Computed values

* CaRhFeP2 [#22]: r2SCAN volume 14.9 Å³/atom
* CaCu2Si [R-3m]: r2SCAN volume 17.9 Å³/atom
* Ti3Ru2Rh [#123]: PBEsol volume 14.2 Å³/atom
* Ge2Si3 [#15]: MACE-MPA-0 (machine-learned potential) volume 21.4 Å³/atom
* MgLu2TiO6 [#148]: MACE-MPA-0 (machine-learned potential) volume 11.8 Å³/atom
* HfNb3Pt4Ge4 [#6]: PBEsol volume 15.9 Å³/atom
* Y3GaO [#63]: MACE-MPA-0 (machine-learned potential) volume 21.2 Å³/atom
* MoRh3Zn2 [#123]: r2SCAN volume 13.7 Å³/atom
* ZrTi2N3 [P-62c]: MS0 volume 11.7 Å³/atom
* TiCo3 [P63/mmc]: MEAM (force field) volume 11.6 Å³/atom; vs expt.: TiCo3 (Pm-3m): volume = 11.38 Å³/atom (diffraction)
* MgSc2Zn [#99]: r2SCAN volume 21.1 Å³/atom
* La2CoSi [#160]: r2SCAN volume 28.1 Å³/atom
* Co5Si [#123]: PBEsol volume 10.4 Å³/atom
* Zr5Ta3Co2Ni2 [Cm]: EAM (force field) volume 17.0 Å³/atom
* 2H-WTe2 [P63/mmc]: r2SCAN+rVV10 volume 25.7 Å³/atom
* Sr2GeO4 [Fddd]: MACE-MPA-0 (machine-learned potential) volume 16.6 Å³/atom